DFT results

r2SCAN predicts that a (11-20)-oriented film of BiGa4In (about 7 Å thick) has a workfunction of 4.09 eV. HISS+SOC gives an AgCa5(1 0 1) slab [P4/mmm] (11.0 Å film) a workfunction of 2.81 eV. PBEsol predicts that a Zn4Pt5W(1 0 1) slab [P4/mmm] (11.0 Å film) has a workfunction of 4.72 eV. PBEsol gives a CoFe5Mn2(11-20) slab [P-6m2] (6.1 Å film) (remark: doubtful) a workfunction of 4.20 eV. mBEEF predicts that a Ga3RhSr(1 0 0) slab [I4mm] (13.0 Å film) has a workfunction of 3.64 eV. PBEsol predicts that an InPdBa(0 0 1) slab [C2/m] (22.8 Å film) has a workfunction of 2.30 eV. PBEsol predicts that an AlMn4C2As(11-20) slab [P-6m2] (7.3 Å film) has a workfunction of 4.51 eV. r2SCAN predicts that the (110) surface of HfTi2Sb [Cmcm] (7.6 Å film) has a workfunction of 3.63 eV. r2SCAN+SOC predicts that an In4Ag(0 0 1) slab [I4/m] (7.3 Å film) (remark: doubtful: the cell's symmetry or starting geometry may have kept it from a lower structure) has a workfunction of 4.19 eV. BEEF-vdW gives a Ru2SrSiP(1 0 0) slab [I4mm] (8.2 Å film) a workfunction of 4.10 eV. HSE06 predicts that a Ga3CuBa(1 0 0) slab [I4mm] (6.6 Å film) has a workfunction of 3.28 eV. PBEsol predicts that a SnRhZrLi(1 1 0) slab [F-43m] (9.0 Å film) has a workfunction of 3.34 eV. r2SCAN+rVV10 gives a CoHfSi(0 1 0) slab [Pnma] (5.7 Å film) a workfunction of 4.46 eV. PBEsol+SOC predicts that a SnVTi2(1 1 0) slab [P4/mmm] (4.7 Å film) has a workfunction of 4.56 eV. HSE06 predicts that a (0001)-oriented film of Sn3Cu2 (about 13 Å thick, with Sb for the outermost Sn) (remark: doubtful) has a workfunction of 4.75 eV. HSE06 predicts that an AlCu4WTi2(0 0 1) slab [P2_1/m] (11.3 Å film) has a workfunction of 3.54 eV. PBEsol gives the (100) surface of Ce2Pd2Pb [P4/mbm] (3.9 Å film) a workfunction of 3.21 eV. rMS-RPBEl predicts that a Cu6NiPt5(0 0 1) slab [Immm] (11.4 Å film) (remark: doubtful) has a workfunction of 5.07 eV. HSE06 predicts that the (010) surface of La3NTeSe [P21/m] (8.4 Å film) has a workfunction of 2.81 eV. r2SCAN predicts that a Rh4Cr3Mo(1 0 0) slab [I4/mmm] (9.3 Å film) (remark: not the ground state; doubtful) has a workfunction of 4.57 eV. r2SCAN predicts that a (010) film of Pd6Cu5Ge (about 13 Å thick (on the ordered crystal's own axes), with Ni for the outermost Cu) (remark: doubtful) has a workfunction of 4.85 eV. optB88-vdW predicts that a SnTiS2Se2(1 1 0) slab [Imm2] (5.1 Å film) (remark: doubtful) has a workfunction of 5.15 eV. PBEsol gives a ZnW4Ta5(1 0 1) slab [P4/mmm] (12.7 Å film) a workfunction of 4.05 eV. HSE03 gives the (101) surface of Sc5PtAu4 [P4/mmm] (9.9 Å film) a workfunction of 3.63 eV. HSE12 gives the (100) surface of Hf2PdGe2 [P4/mbm] (9.8 Å film) a workfunction of 3.54 eV. mBEEF gives a ULiN2(0 0 1) slab [I4_1/amd] (13.8 Å film) a workfunction of 1.92 eV. PBEsol predicts that an Al3AgTa2(10-10) slab [P6_3/mmc] (13.4 Å film) has a workfunction of 4.31 eV. r2SCAN predicts that a PdPt2Ti2(1 0 0) slab [P4/mbm] (7.3 Å film) has a workfunction of 4.42 eV. PBEsol predicts that a Cu4YAs2(1 0 0) slab [P4_2/mnm] (3.7 Å film) has a workfunction of 4.33 eV. OFR2 gives the (110) surface of Hf2Pd2Au [Cmcm] (9.3 Å film) a workfunction of 3.76 eV. LDA predicts that a Ti2Zr2C3N(11-20) slab [R-3m] (4.7 Å film) has a workfunction of 3.60 eV. Experimentally, Ag (fcc, Fm-3m) has a work function of 4.27 eV (He I UPS). PBEsol gives a 4H hexagonal silver(11-20) slab (7.2 Å film) (remark: doubtful) a workfunction of 4.32 eV.